CaCu5-type Ni5Th / r²SCAN / atomic volume 14 Å3/atom [experimental value: volume 14.02 Å³/atom (diffraction)]
As2Fe4Hf (P42/mnm, tetragonal) / r²SCAN / atomic volume 14 Å3/atom